- NiCuAl (space group P3m1): r2SCAN (remark: without LO-TO splitting) highest Γ-point phonon frequency 350 cm^-1
- ordered Ga0.5Al0.5Sb (space group P3m1): PBEsol (remark: without LO-TO splitting) highest Γ-point phonon frequency 316 cm^-1
- CaTl3 (space group Pm-3m): PBEsol (remark: without LO-TO splitting) highest Γ-point phonon frequency 144 cm^-1
- MoHfC2 (space group P-3m1): PET-OMAD-S (machine-learned potential) (remark: without LO-TO splitting) highest Γ-point phonon frequency 656 cm^-1
- InI (space group Cmcm), under 4 GPa pressure: PET-OMAD-S (machine-learned potential) (remark: without LO-TO splitting) highest Γ-point phonon frequency 122 cm^-1
- ordered GaP0.5Sb0.5 (space group P3m1): PET-OMAD-S (machine-learned potential) (remark: without LO-TO splitting) highest Γ-point phonon frequency 329 cm^-1
- rhombohedral perovskite LaAlO3, under 4.5 GPa pressure: PBEsol (remark: without LO-TO splitting) highest Γ-point phonon frequency 782 cm^-1
- ordered In0.5Ga0.5P (space group P3m1): PET-OMAD-S (machine-learned potential) (remark: without LO-TO splitting) highest Γ-point phonon frequency 346 cm^-1 [observed: In0.5Ga0.5P (alloy, F-43m): highest zone-centre phonon = 372 cm⁻¹ (infrared transmission)]
- LiMg2P2 (space group I4/mmm): MACE-MPA-0 (machine-learned potential) (remark: without LO-TO splitting) highest Γ-point phonon frequency 320 cm^-1
- AlB2-type NbB2 (space group P6/mmm): PBEsol (remark: without LO-TO splitting) highest Γ-point phonon frequency 811 cm^-1
- antiperovskite Ti3InC, lattice fixed to that of Ti3AlC: r2SCAN (remark: without LO-TO splitting) highest Γ-point phonon frequency 691 cm^-1
- tetragonal PtS, under 16 GPa pressure: PBEsol (remark: without LO-TO splitting) highest Γ-point phonon frequency 535 cm^-1
- B2 TiRu (space group Pm-3m), (110)-plane biaxial strain: +3%, cell clamped out of plane: PBEsol (remark: without LO-TO splitting) highest Γ-point phonon frequency 205 cm^-1
- NbWCo6 (space group P-6m2): PBEsol (remark: without LO-TO splitting) highest Γ-point phonon frequency 312 cm^-1
- beta-brass (CuZn), (111)-plane biaxial strain: +2%, cell clamped out of plane: MACE-MPA-0 (machine-learned potential) (remark: without LO-TO splitting) highest Γ-point phonon frequency 181 cm^-1
- CsCl-type CaCd: PET-OMAD-S (machine-learned potential) (remark: without LO-TO splitting) highest Γ-point phonon frequency 151 cm^-1
- beta-HgS, under 2 GPa pressure: PBEsol (remark: without LO-TO splitting) highest Γ-point phonon frequency 185 cm^-1 [observed: HgS (F-43m): highest zone-centre phonon = 177 cm⁻¹ (film, optical spectra)]
- AlB2-type TiB2 (space group P6/mmm): r2SCAN (remark: without LO-TO splitting) highest Γ-point phonon frequency 893 cm^-1
- C15 Au2Bi, under 4 GPa pressure: PET-OMAD-S (machine-learned potential) (remark: without LO-TO splitting) highest Γ-point phonon frequency 204 cm^-1
- LiI (space group Fm-3m): PBEsol (remark: without LO-TO splitting) highest Γ-point phonon frequency 161 cm^-1 [observed: LiI (Fm-3m): highest zone-centre phonon = 144 cm⁻¹ (film, far-infrared transmission)]
- cubic CeO2, (001)-plane biaxial strain: +2%, cell clamped out of plane: PBEsol (remark: without LO-TO splitting) highest Γ-point phonon frequency 427 cm^-1 [observed: unstrained CeO2 (fluorite, Fm-3m): highest zone-centre phonon = 465 cm⁻¹]
- CaCl2 (space group Fm-3m): PET-OMAD-S (machine-learned potential) (remark: without LO-TO splitting) highest Γ-point phonon frequency 192 cm^-1
- IrCuIn2 (space group P4/mmm): PBEsol (remark: without LO-TO splitting) highest Γ-point phonon frequency 200 cm^-1
- NiRu2Al (space group F-43m): PET-OMat-S (machine-learned potential) (remark: without LO-TO splitting) highest Γ-point phonon frequency 290 cm^-1